Computed values

Au3Sn (space group Pm-3m) / GGA-PBEsol / V/N 18.5 Å3/atom
hcp Ag / DFT-LDA / V/N 16.3 Å3/atom; vs measured: volume = 17.81 Å³/atom (diffraction)